At the DFT-PBEsol level, Ag2ZnPbSe4 (No. 121) (under 3 GPa) (remark: without LO-TO splitting) shows a top optical phonon of 234 cm-1. According to r²SCAN+D3(BJ), ordered Zr1.5Ti1.5Te2 (No. 38) (remark: without LO-TO splitting) has a top optical phonon of 250 cm-1. At the SOGGA11 level, MgTiPtCu (F-43m) (remark: without LO-TO splitting) shows a top optical phonon of 292 cm-1. At the DFT (LDA) level, SnC (Imm2) (remark: without LO-TO splitting) shows a top optical phonon of 1040 cm-1. At the MACE-MPA-0 (machine-learned potential) level, Cd3Zn3SeTe5 (P3m1) (at 1.5 GPa) (remark: without LO-TO splitting) shows a top optical phonon of 209 cm-1. According to PET-OMat-S (machine-learned potential), Pb2MgSnTe4 (P4mm) (remark: without LO-TO splitting) has a top optical phonon of 184 cm-1. According to DFT-PBEsol, ordered SrPb2Sb1.5As0.5 (No. 8) (remark: without LO-TO splitting) has a top optical phonon of 152 cm-1. According to MACE-MPA-0 (machine-learned potential), YAgOS (No. 166) (remark: without LO-TO splitting) has a top optical phonon of 462 cm-1. At the MACE-MPA-0+D3(BJ) (machine-learned potential) level, KGaO2 (No. 33) (remark: without LO-TO splitting) shows a top optical phonon of 730 cm-1. According to rVV10, ordered BCl1.5I1.5 (No. 6) (under 1.5 GPa) (remark: without LO-TO splitting) has a top optical phonon of 870 cm-1. At the DFT-HSE06 level, WCo (No. 51) (biaxial ε∥ = -0.75%, (001) plane) (remark: without LO-TO splitting) shows a top optical phonon of 273 cm-1. At the SevenNet-l3i5+D3(BJ) (machine-learned potential) level, Sc4Se3SCl4 (No. 42) (remark: without LO-TO splitting) shows a top optical phonon of 312 cm-1. According to rev-vdW-DF2, ZrWS2Te2 (No. 156) (remark: without LO-TO splitting) has a top optical phonon of 366 cm-1. According to PET-OMAD-S (machine-learned potential), TiAuZnAl (No. 47) (remark: without LO-TO splitting) has a top optical phonon of 330 cm-1. According to CHGNet 0.3.0 (machine-learned potential), Sr2FeAgO6 (No. 148) (remark: without LO-TO splitting) has a top optical phonon of 626 cm-1. At the PET-MAD-S 1.6 (machine-learned potential) level, Au2In2B (No. 71) (remark: without LO-TO splitting) shows a top optical phonon of 524 cm-1. At the DFT-r2SCAN level, ordered Cd0.2Hg0.4Zn0.4Se (No. 160) (biaxial ε∥ = +1.2%, (0001) plane) (remark: without LO-TO splitting) shows a top optical phonon of 221 cm-1. At the r²SCAN+D3(BJ) level, ordered PtSSe0.5Te0.5 (No. 6) (remark: without LO-TO splitting) shows a top optical phonon of 307 cm-1. According to PET-OMat-S (machine-learned potential), Sr2Pb (Fm-3m) (remark: without LO-TO splitting) has a top optical phonon of 104 cm-1. According to MACE-MPA-0 (machine-learned potential), Ta3RuVN5 (P3m1) (remark: without LO-TO splitting) has a top optical phonon of 534 cm-1. According to DFT-r2SCAN, MgBi4O8 (P-1) (-1% biaxial strain in the (001) plane) (remark: without LO-TO splitting) has a top optical phonon of 563 cm-1. According to DFT-PBEsol, GaAl2BP4 (No. 160) (remark: without LO-TO splitting) has a top optical phonon of 718 cm-1. According to DFT-PBEsol, anticotunnite Li2O (-0.5% uniaxial deformation along [010]) (remark: without LO-TO splitting) has a top optical phonon of 670 cm-1. Experiment gives unstrained Li2O (antifluorite, Fm-3m) a highest zone-centre phonon of 520 cm⁻¹ (powder, Raman spectroscopy). According to PET-OMat-S (machine-learned potential), ScCuS2 (No. 166) (remark: without LO-TO splitting) has a top optical phonon of 424 cm-1. According to DFT-PBEsol, NiPd5 (P-62m) (remark: without LO-TO splitting) has a top optical phonon of 231 cm-1. According to DFT-r2SCAN, InGaNSb (R3m) (remark: doubtful: this method may have relaxed the cell to another structure than the given one; without LO-TO splitting) has a top optical phonon of 672 cm-1. According to DFT-PBEsol, NaAlSe2 (No. 164) (remark: without LO-TO splitting) has a top optical phonon of 382 cm-1. At the SevenNet-l3i5 (machine-learned potential) level, ordered Pb2ZnSe1.5Te1.5 (No. 8) (keeping the Pb4Cd2Se3Te3 lattice) (remark: without LO-TO splitting) shows a top optical phonon of 210 cm-1. According to DFT-r2SCAN, ZrRuNiAl (F-43m) (remark: without LO-TO splitting) has a top optical phonon of 286 cm-1. At the DFT-HSE06 level, Ba2SnPbO6 (No. 12) (-1% uniaxial deformation along [100]) (remark: without LO-TO splitting) shows a top optical phonon of 722 cm-1. According to PET-MAD-S 1.6 (machine-learned potential), ordered Cd0.4Zn0.6O (No. 8) (+2.4% uniaxial deformation along [100]) (remark: without LO-TO splitting) has a top optical phonon of 539 cm-1. According to DFT-PBEsol, PtNi (No. 166) (biaxial ε∥ = +1%, (11-20) plane) (remark: without LO-TO splitting) has a top optical phonon of 249 cm-1.